Crystal, Space group, System, Theory, Calculated band gap [eV], lab value
CaAg2SiSe3S, #1, -, HSE06 hybrid DFT, 1.52, -
magnesium germanium nitride, #160, [0001] axis strained uniaxially by -0.5%, r2SCAN50, 4.69, "MgGeN2 (Pna21): band gap 4.28 eV (film, optical transmittance)"
In4AlSb3P2, #8, "+1% biaxial strain in (001), no Poisson relaxation", r2SCAN+D4, 0.40, -
Hg3SeTe2, #156, cell parameters taken from Cd3SeTe2, LDA+U, 0.00, -